MnSnNSb [P3m1, no. 156]; PBEsol (remark: doubtful); D(E) averaged from about 0.2 eV below to about 0.2 eV above E_F: 0.332 states/eV per atom; spin polarization near the Fermi level: 13.50 %
WMo3S6Se2 [P3m1, no. 156]; PBE+D3(BJ); m_e*: 0.68 m₀
CaAgGe [P-62m, no. 189]; PBE; D(E) averaged from about 0.2 eV below to about 0.2 eV above E_F: 0.547 states/eV per atom
ScTaO4 [P2/c], on the lattice of DyTaO4; PBEsol; Θ_D (elastic): 399.3 K
ordered Si0.5Ge0.5 [C2/c, no. 15]; MACE-MPA-0 (machine-learned potential); volume per atom: 22 Å3/atom
B3Sb2As [Imm2, no. 44], -0.75% isotropic strain within the (001) plane; PBEsol; harmonic average of the effective mass of holes over crystal directions: 0.215 m₀; E_strain: 1.431 meV/atom; half-trace of the in-plane stress tensor (compression negative): -1.847 GPa
Sr2HgB2O6 [R-3m, no. 166]; PBE (remark: doubtful); harmonic average of the effective mass of holes over crystal directions: 1.354 m₀
Pb2HfGeN4 [Cm, no. 8], under uniaxial strain of +1% in the [100] direction; HSE06@PBE; computed energy band gap: 2.6 eV
InTeCl [P6_3mc, no. 186]; PBE+D3(BJ); density ρ: 5.035 g/cm^3; average distance from each atom to its closest neighbor: 2.849 Å; unit cell dimension a: 4.154 Å; lattice parameter c: 12.26 Å; average of the 6 shortest interatomic distances from the In site: 2.861 Å
TaWMo2Se8 [Pmm2, no. 25], -1.2% isotropic strain within the (010) plane; PBE+D3(BJ); E_strain: 4.213 meV/atom; half-trace of the in-plane stress tensor (compression negative): -2.737 GPa
Mn2PbSb3O8 [Ama2, no. 40]; PBE+U; enthalpy of formation: -1.8 eV atom⁻¹
YNbO4 [P2/c, no. 13], +1.5% isotropic strain within the (010) plane; PET-OMat-S+D3(BJ) (machine-learned potential); E_strain: 5.230 meV/atom; half-trace of the in-plane stress tensor (compression negative): 4.380 GPa
Ba2Bi2O2Se3 [C2/m, no. 12], under uniaxial strain of -0.75% in the [010] direction; PBEsol; m_e*: 0.34 m₀
FeAs [Fm-3m, no. 225]; MS2 (remark: not the ground state); D(E) averaged from about 0.2 eV below to about 0.2 eV above E_F: 1.164 states/eV per atom; average v_F: 4.234 10⁵ m/s; spin polarization near the Fermi level: -56.88 %; maximum spin magnetic moment on a single atom: 2.360 μB [expt.: FeAs (MnP type, Pnma): ordered moment 0.5 μB (for Fe, double-helical spin order)]
ordered Ge0.9Si0.1 [R3m, no. 160]; LDA (remark: without LO-TO splitting); highest Γ-point phonon frequency: 399 1/cm
ReSnS2Te2 [Imm2, no. 44], -0.5% isotropic strain within the (100) plane; r²SCAN; D(E) averaged from about 0.4 eV below to about 0.4 eV above E_F: 0.369 states/eV per atom; E_strain: 0.352 meV/atom; half-trace of the in-plane stress tensor (compression negative): -0.262 GPa
TaNbO5 [Pmm2, no. 25], under uniaxial strain of -0.5% in the [001] direction; PBE; unit cell dimension a: 3.863 Å; cell length b: 7.476 Å; lattice parameter c: 6.190 Å; density ρ: 6.573 g/cm^3; average distance from each atom to its closest neighbor: 1.940 Å; shortest O–neighbor distance in the first coordination shell: 1.906 Å
NbN [Fm-3m, no. 225]; PBE (remark: doubtful); average v_F: 8.397 10⁵ m/s
K3YMn2O6 [Pnnm, no. 58]; r²SCAN; net spin moment: 0.0 μB/atom
CdTiO3 [R-3, no. 148], fixed MgTiO3 cell; PBE; low-frequency dielectric constant: 16 [expt.: unstrained CdTiO3 (R-3): static permittivity 20 (powder, along c, infrared reflectance)]
InGa5As6 [R3, no. 146]; PBEsol; density ρ: 5.367 g/cm^3; average distance from each atom to its closest neighbor: 2.464 Å; unit cell dimension a: 6.999 Å; lattice parameter c: 19.97 Å; average of the 4 shortest interatomic distances from the As site: 2.484 Å
Mn2SnTiO6 [R3]; SevenNet-l3i5 (machine-learned potential) (remark: without LO-TO splitting); highest Γ-point phonon frequency: 619 1/cm
Mg5S3SeTe [Imm2, no. 44]; PBEsol; volume per atom: 25 Å3/atom
LaSi2NbO8 [I-4m2], +1.6% biaxial strain in the (100) plane; PBEsol (remark: doubtful: the k-points may have missed a band edge, or a crossing of bands); m_e*: 2.54 m₀